We ran r2SCAN meta-GGA on CaYRh$_{2}$ in P4/mmm, tetragonal (remark: metallic, and in good metals electrons carry most of the heat) and found that its electronic thermal conductivity LσT at 300 K (Wiedemann–Franz) is 190 W/(m K), its ratio of bulk to shear moduli (K/G) is 2.44, its longitudinal acoustic velocity is 4.44 km s⁻¹, its shear wave velocity is 2.29 km s⁻¹, its Debye sound velocity v$_{D}$ is 2.56 km s⁻¹, its Debye temperature (Θ$_{D}$) is 282 K and its κ$_{ph}$,min is 0.68 W/(m K).
When Zr$_{5}$TaSi$_{4}$ in P4/m, tetragonal is calculated with r2SCAN meta-GGA (remark: metallic, and in good metals electrons carry most of the heat), the electronic thermal conductivity LσT at 300 K (Wiedemann–Franz) is 31 W/(m K), the ratio of bulk to shear moduli (K/G) is 1.45, the longitudinal acoustic velocity is 6.48 km s⁻¹, the shear wave velocity is 3.88 km s⁻¹, the Debye sound velocity v$_{D}$ is 4.30 km s⁻¹, the Debye temperature (Θ$_{D}$) is 486 K and the κ$_{ph}$,min is 1.1 W/(m K).
When YScAsTe in R3m, rhombohedral is calculated with r2SCAN+rVV10 (remark: metallic, and in good metals electrons carry most of the heat), the electronic part of the thermal conductivity (WF law, r2SCAN, 300 K) is 16 W/(m K), the ratio of bulk to shear moduli (K/G) is 1.53, the longitudinal acoustic velocity is 5.06 km s⁻¹, the shear wave velocity is 2.99 km s⁻¹, the Debye sound velocity v$_{D}$ is 3.31 km s⁻¹, the Debye temperature (Θ$_{D}$) is 339 K and the κ$_{ph}$,min is 0.72 W/(m K).
We ran r2SCAN meta-GGA on YMgAg in P-62m (remark: metallic, and in good metals electrons carry most of the heat) and found that its electronic thermal conductivity LσT at 300 K (Wiedemann–Franz) is 21 W/(m K), its ratio of bulk to shear moduli (K/G) is 3.24, its longitudinal acoustic velocity is 4.08 km s⁻¹, its shear wave velocity is 1.91 km s⁻¹, its Debye sound velocity v$_{D}$ is 2.15 km s⁻¹, its Debye temperature (Θ$_{D}$) is 223 K and its κ$_{ph}$,min is 0.54 W/(m K).
Measurements on Mo2C (Pbcn) find a longitudinal speed of sound of 6.906 km/s (polycrystal, ultrasonic pulse-echo), a transverse speed of sound of 3.905 km/s (polycrystal, ultrasonic pulse-echo), a mean speed of sound of 4.343 km/s (polycrystal, ultrasonic pulse-echo) and a Debye temperature of 473 K (α-Mo2C, orthorhombic, calorimetric, carbon ordered, low-temperature heat capacity). When orthorhombic Mo$_{2}$C is calculated with r2SCAN meta-GGA (remark: metallic, and in good metals electrons carry most of the heat), the electronic thermal conductivity LσT at 300 K (Wiedemann–Franz) is 22 W/(m K), the ratio of bulk to shear moduli (K/G) is 1.96, the longitudinal acoustic velocity is 7.54 km s⁻¹, the shear wave velocity is 4.15 km s⁻¹, the Debye sound velocity v$_{D}$ is 4.63 km s⁻¹, the Debye temperature (Θ$_{D}$) is 595 K and the κ$_{ph}$,min is 1.6 W/(m K).
We ran r2SCAN meta-GGA on CaScMgIn in F-43m (remark: metallic, and in good metals electrons carry most of the heat) and found that its electronic thermal conductivity LσT at 300 K (Wiedemann–Franz) is 28 W/(m K), its ratio of bulk to shear moduli (K/G) is 1.58, its longitudinal acoustic velocity is 4.87 km s⁻¹, its shear wave velocity is 2.85 km s⁻¹, its Debye sound velocity v$_{D}$ is 3.16 km s⁻¹, its Debye temperature (Θ$_{D}$) is 321 K and its κ$_{ph}$,min is 0.68 W/(m K).
We ran r2SCAN meta-GGA on Y$_{4}$P$_{3}$Se in I4/mmm, tetragonal (remark: metallic, and in good metals electrons carry most of the heat) and found that its electronic thermal conductivity LσT at 300 K (Wiedemann–Franz) is 45 W/(m K), its ratio of bulk to shear moduli (K/G) is 1.42, its longitudinal acoustic velocity is 6.08 km s⁻¹, its shear wave velocity is 3.66 km s⁻¹, its Debye sound velocity v$_{D}$ is 4.05 km s⁻¹, its Debye temperature (Θ$_{D}$) is 424 K and its κ$_{ph}$,min is 0.92 W/(m K).
When Y$_{2}$NiCu$_{3}$Ga$_{4}$ in P$\bar{4}$m2, tetragonal is calculated with r2SCAN meta-GGA (remark: metallic, and in good metals electrons carry most of the heat), the electronic thermal conductivity LσT at 300 K (Wiedemann–Franz) is 35 W/(m K), the ratio of bulk to shear moduli (K/G) is 2.49, the longitudinal acoustic velocity is 4.85 km s⁻¹, the shear wave velocity is 2.48 km s⁻¹, the Debye sound velocity v$_{D}$ is 2.78 km s⁻¹, the Debye temperature (Θ$_{D}$) is 325 K and the κ$_{ph}$,min is 0.84 W/(m K).
We ran r2SCAN meta-GGA on NiIrZn$_{2}$ in P4/mmm, tetragonal (remark: metallic, and in good metals electrons carry most of the heat) and found that its electronic thermal conductivity LσT at 300 K (Wiedemann–Franz) is 160 W/(m K), its ratio of bulk to shear moduli (K/G) is 2.39, its longitudinal acoustic velocity is 5.00 km s⁻¹, its shear wave velocity is 2.59 km s⁻¹, its Debye sound velocity v$_{D}$ is 2.90 km s⁻¹, its Debye temperature (Θ$_{D}$) is 370 K and its κ$_{ph}$,min is 1.0 W/(m K).
We ran r2SCAN meta-GGA on Nb$_{7}$B$_{4}$C$_{4}$ in Immm, orthorhombic (remark: metallic, and in good metals electrons carry most of the heat) and found that its electronic thermal conductivity LσT at 300 K (Wiedemann–Franz) is 26 W/(m K), its ratio of bulk to shear moduli (K/G) is 1.47, its longitudinal acoustic velocity is 8.62 km s⁻¹, its shear wave velocity is 5.15 km s⁻¹, its Debye sound velocity v$_{D}$ is 5.70 km s⁻¹, its Debye temperature (Θ$_{D}$) is 765 K and its κ$_{ph}$,min is 2.1 W/(m K).
We ran r2SCAN meta-GGA on Ti$_{2}$SnN in P6$_{3}$/mmc, hexagonal (remark: metallic, and in good metals electrons carry most of the heat) and found that its electronic thermal conductivity LσT at 300 K (Wiedemann–Franz) is 26 W/(m K), its ratio of bulk to shear moduli (K/G) is 1.74, its longitudinal acoustic velocity is 6.16 km s⁻¹, its shear wave velocity is 3.51 km s⁻¹, its Debye sound velocity v$_{D}$ is 3.91 km s⁻¹, its Debye temperature (Θ$_{D}$) is 477 K and its κ$_{ph}$,min is 1.2 W/(m K).
We ran r2SCAN meta-GGA on Sc$_{3}$NbO in Pm$\bar{3}$m, cubic (remark: metallic, and in good metals electrons carry most of the heat) and found that its electronic thermal conductivity LσT at 300 K (Wiedemann–Franz) is 9.7 W/(m K), its ratio of bulk to shear moduli (K/G) is 2.10, its longitudinal acoustic velocity is 6.09 km s⁻¹, its shear wave velocity is 3.28 km s⁻¹, its Debye sound velocity v$_{D}$ is 3.67 km s⁻¹, its Debye temperature (Θ$_{D}$) is 421 K and its κ$_{ph}$,min is 1.1 W/(m K).
We ran r2SCAN meta-GGA on NbMoNi6 in Pmm2 (remark: metallic, and in good metals electrons carry most of the heat) and found that its electronic thermal conductivity LσT at 300 K (Wiedemann–Franz) is 26 W/(m K), its ratio of bulk to shear moduli (K/G) is 2.66, its longitudinal acoustic velocity is 6.18 km s⁻¹, its shear wave velocity is 3.09 km s⁻¹, its Debye sound velocity v$_{D}$ is 3.47 km s⁻¹, its Debye temperature (Θ$_{D}$) is 454 K and its κ$_{ph}$,min is 1.3 W/(m K).
When Sr2Pd4ZnSi3 in P-4m2 is calculated with r2SCAN meta-GGA (remark: metallic, and in good metals electrons carry most of the heat), the electronic thermal conductivity LσT at 300 K (Wiedemann–Franz) is 18 W/(m K), the ratio of bulk to shear moduli (K/G) is 3.13, the longitudinal acoustic velocity is 4.68 km s⁻¹, the shear wave velocity is 2.22 km s⁻¹, the Debye sound velocity v$_{D}$ is 2.49 km s⁻¹, the Debye temperature (Θ$_{D}$) is 280 K and the κ$_{ph}$,min is 0.72 W/(m K).
Measurements on LaSi2 (I41/amd) find a Debye temperature of 252 K (ThSi2 type, polycrystal, calorimetric). We ran r2SCAN meta-GGA on α-ThSi2-type LaSi$_{2}$ in I4$_{1}$/amd, tetragonal (remark: metallic, and in good metals electrons carry most of the heat) and found that its electronic thermal conductivity LσT at 300 K (Wiedemann–Franz) is 32 W/(m K), its ratio of bulk to shear moduli (K/G) is 1.94, its longitudinal acoustic velocity is 5.28 km s⁻¹, its shear wave velocity is 2.92 km s⁻¹, its Debye sound velocity v$_{D}$ is 3.25 km s⁻¹, its Debye temperature (Θ$_{D}$) is 346 K and its κ$_{ph}$,min is 0.79 W/(m K).
When ThCr$_{2}$Si$_{2}$ in I4/mmm, tetragonal is calculated with r2SCAN meta-GGA (remark: metallic, and in good metals electrons carry most of the heat), the Wiedemann–Franz estimate of the electron thermal conductivity in PBEsol at 300 K is 7.6 W/(m K), the ratio of bulk to shear moduli (K/G) is 1.49, the longitudinal acoustic velocity is 5.51 km s⁻¹, the shear wave velocity is 3.28 km s⁻¹, the Debye sound velocity v$_{D}$ is 3.63 km s⁻¹, the Debye temperature (Θ$_{D}$) is 413 K and the κ$_{ph}$,min is 0.98 W/(m K).
We ran r2SCAN meta-GGA on NiAs-type TiAs in P6$_{3}$/mmc, hexagonal (remark: metallic, and in good metals electrons carry most of the heat) and found that its electronic thermal conductivity LσT at 300 K (Wiedemann–Franz) is 22 W/(m K), its ratio of bulk to shear moduli (K/G) is 1.72, its longitudinal acoustic velocity is 6.19 km s⁻¹, its shear wave velocity is 3.54 km s⁻¹, its Debye sound velocity v$_{D}$ is 3.94 km s⁻¹, its Debye temperature (Θ$_{D}$) is 450 K and its κ$_{ph}$,min is 1.1 W/(m K).
When Ti$_{4}$GeC$_{2}$S in P$\bar{6}$m2, hexagonal is calculated with r2SCAN meta-GGA (remark: metallic, and in good metals electrons carry most of the heat), the electronic thermal conductivity LσT at 300 K (Wiedemann–Franz) is 21 W/(m K), the ratio of bulk to shear moduli (K/G) is 1.38, the longitudinal acoustic velocity is 8.14 km s⁻¹, the shear wave velocity is 4.94 km s⁻¹, the Debye sound velocity v$_{D}$ is 5.46 km s⁻¹, the Debye temperature (Θ$_{D}$) is 693 K and the κ$_{ph}$,min is 1.8 W/(m K).
We ran r2SCAN meta-GGA on Sc2GeTe in P63/mmc (remark: metallic, and in good metals electrons carry most of the heat) and found that its Wiedemann–Franz estimate of the electron thermal conductivity in PBEsol at 300 K is 34 W/(m K), its ratio of bulk to shear moduli (K/G) is 1.58, its longitudinal acoustic velocity is 5.13 km s⁻¹, its shear wave velocity is 3.01 km s⁻¹, its Debye sound velocity v$_{D}$ is 3.33 km s⁻¹, its Debye temperature (Θ$_{D}$) is 347 K and its κ$_{ph}$,min is 0.76 W/(m K).
We ran r2SCAN meta-GGA on YMnC$_{2}$ in Cmcm, orthorhombic (remark: metallic, and in good metals electrons carry most of the heat) and found that its Wiedemann–Franz estimate of the electron thermal conductivity in PBEsol at 300 K is 22 W/(m K), its ratio of bulk to shear moduli (K/G) is 1.46, its longitudinal acoustic velocity is 7.59 km s⁻¹, its shear wave velocity is 4.54 km s⁻¹, its Debye sound velocity v$_{D}$ is 5.02 km s⁻¹, its Debye temperature (Θ$_{D}$) is 651 K and its κ$_{ph}$,min is 1.8 W/(m K).
When BaPtInSn$_{2}$ in Imm2, orthorhombic is calculated with r2SCAN meta-GGA (remark: metallic, and in good metals electrons carry most of the heat), the electronic thermal conductivity LσT at 300 K (Wiedemann–Franz) is 22 W/(m K), the ratio of bulk to shear moduli (K/G) is 2.48, the longitudinal acoustic velocity is 3.44 km s⁻¹, the shear wave velocity is 1.76 km s⁻¹, the Debye sound velocity v$_{D}$ is 1.98 km s⁻¹, the Debye temperature (Θ$_{D}$) is 196 K and the κ$_{ph}$,min is 0.43 W/(m K).
When CaCu5-type SrPt$_{5}$ is calculated with r2SCAN meta-GGA (remark: metallic, and in good metals electrons carry most of the heat), the electronic thermal conductivity LσT at 300 K (Wiedemann–Franz) is 42 W/(m K), the ratio of bulk to shear moduli (K/G) is 2.36, the longitudinal acoustic velocity is 4.18 km s⁻¹, the shear wave velocity is 2.18 km s⁻¹, the Debye sound velocity v$_{D}$ is 2.43 km s⁻¹, the Debye temperature (Θ$_{D}$) is 273 K and the κ$_{ph}$,min is 0.67 W/(m K).
When YNi$_{2}$Zn$_{3}$ in P6/mmm, hexagonal is calculated with r2SCAN meta-GGA (remark: metallic, and in good metals electrons carry most of the heat), the electronic thermal conductivity LσT at 300 K (Wiedemann–Franz) is 57 W/(m K), the ratio of bulk to shear moduli (K/G) is 2.18, the longitudinal acoustic velocity is 5.10 km s⁻¹, the shear wave velocity is 2.72 km s⁻¹, the Debye sound velocity v$_{D}$ is 3.04 km s⁻¹, the Debye temperature (Θ$_{D}$) is 366 K and the κ$_{ph}$,min is 0.96 W/(m K).
We ran r2SCAN+U on BaLaTi$_{2}$O$_{5}$ in P4/mmm, tetragonal (remark: metallic, and in good metals electrons carry most of the heat) and found that its electronic part of the thermal conductivity (WF law, r2SCAN, 300 K) is 14 W/(m K), its ratio of bulk to shear moduli (K/G) is 1.90, its longitudinal acoustic velocity is 6.54 km s⁻¹, its shear wave velocity is 3.64 km s⁻¹, its Debye sound velocity v$_{D}$ is 4.05 km s⁻¹, its Debye temperature (Θ$_{D}$) is 505 K and its κ$_{ph}$,min is 1.3 W/(m K).
When La$_{3}$AsS$_{2}$ in Immm, orthorhombic is calculated with r2SCAN+rVV10 (remark: metallic, and in good metals electrons carry most of the heat), the Wiedemann–Franz estimate of the electron thermal conductivity in PBEsol at 300 K is 44 W/(m K), the ratio of bulk to shear moduli (K/G) is 1.80, the longitudinal acoustic velocity is 4.95 km s⁻¹, the shear wave velocity is 2.79 km s⁻¹, the Debye sound velocity v$_{D}$ is 3.11 km s⁻¹, the Debye temperature (Θ$_{D}$) is 310 K and the κ$_{ph}$,min is 0.66 W/(m K).
When TiNb$_{5}$Ir$_{2}$ in P$\bar{4}$m2, tetragonal is calculated with r2SCAN meta-GGA (remark: metallic, and in good metals electrons carry most of the heat), the electronic thermal conductivity LσT at 300 K (Wiedemann–Franz) is 32 W/(m K), the ratio of bulk to shear moduli (K/G) is 2.14, the longitudinal acoustic velocity is 5.77 km s⁻¹, the shear wave velocity is 3.10 km s⁻¹, the Debye sound velocity v$_{D}$ is 3.46 km s⁻¹, the Debye temperature (Θ$_{D}$) is 402 K and the κ$_{ph}$,min is 1.0 W/(m K).
We ran r2SCAN meta-GGA on MgTi$_{4}$SnC$_{2}$ in P$\bar{6}$m2, hexagonal (remark: metallic, and in good metals electrons carry most of the heat) and found that its electronic thermal conductivity LσT at 300 K (Wiedemann–Franz) is 41 W/(m K), its ratio of bulk to shear moduli (K/G) is 1.60, its longitudinal acoustic velocity is 6.72 km s⁻¹, its shear wave velocity is 3.92 km s⁻¹, its Debye sound velocity v$_{D}$ is 4.35 km s⁻¹, its Debye temperature (Θ$_{D}$) is 523 K and its κ$_{ph}$,min is 1.3 W/(m K).
When Ti$_{3}$C$_{2}$N in Immm, orthorhombic is calculated with r2SCAN meta-GGA (remark: metallic, and in good metals electrons carry most of the heat), the electronic thermal conductivity LσT at 300 K (Wiedemann–Franz) is 55 W/(m K), the ratio of bulk to shear moduli (K/G) is 1.29, the longitudinal acoustic velocity is 10.5 km s⁻¹, the shear wave velocity is 6.49 km s⁻¹, the Debye sound velocity v$_{D}$ is 7.16 km s⁻¹, the Debye temperature (Θ$_{D}$) is 993 K and the κ$_{ph}$,min is 2.8 W/(m K).
When ScZrN in P3m1 is calculated with r2SCAN meta-GGA (remark: metallic, and in good metals electrons carry most of the heat), the Wiedemann–Franz estimate of the electron thermal conductivity in PBEsol at 300 K is 19 W/(m K), the ratio of bulk to shear moduli (K/G) is 2.60, the longitudinal acoustic velocity is 6.01 km s⁻¹, the shear wave velocity is 3.03 km s⁻¹, the Debye sound velocity v$_{D}$ is 3.39 km s⁻¹, the Debye temperature (Θ$_{D}$) is 399 K and the κ$_{ph}$,min is 1.0 W/(m K).
When NiAgIn$_{4}$ in P4/mmm, tetragonal is calculated with r2SCAN meta-GGA (remark: metallic, and in good metals electrons carry most of the heat), the electronic thermal conductivity LσT at 300 K (Wiedemann–Franz) is 96 W/(m K), the ratio of bulk to shear moduli (K/G) is 2.37, the longitudinal acoustic velocity is 3.78 km s⁻¹, the shear wave velocity is 1.96 km s⁻¹, the Debye sound velocity v$_{D}$ is 2.20 km s⁻¹, the Debye temperature (Θ$_{D}$) is 235 K and the κ$_{ph}$,min is 0.55 W/(m K).
We ran r2SCAN meta-GGA on La$_{3}$YS$_{4}$ in Cmmm, orthorhombic (remark: metallic, and in good metals electrons carry most of the heat) and found that its electronic thermal conductivity LσT at 300 K (Wiedemann–Franz) is 32 W/(m K), its ratio of bulk to shear moduli (K/G) is 2.10, its longitudinal acoustic velocity is 5.14 km s⁻¹, its shear wave velocity is 2.78 km s⁻¹, its Debye sound velocity v$_{D}$ is 3.10 km s⁻¹, its Debye temperature (Θ$_{D}$) is 318 K and its κ$_{ph}$,min is 0.71 W/(m K).
We ran r2SCAN meta-GGA on YRh2Si2 in I4/mmm (remark: metallic, and in good metals electrons carry most of the heat) and found that its electronic thermal conductivity LσT at 300 K (Wiedemann–Franz) is 39 W/(m K), its ratio of bulk to shear moduli (K/G) is 1.72, its longitudinal acoustic velocity is 6.39 km s⁻¹, its shear wave velocity is 3.66 km s⁻¹, its Debye sound velocity v$_{D}$ is 4.07 km s⁻¹, its Debye temperature (Θ$_{D}$) is 478 K and its κ$_{ph}$,min is 1.2 W/(m K).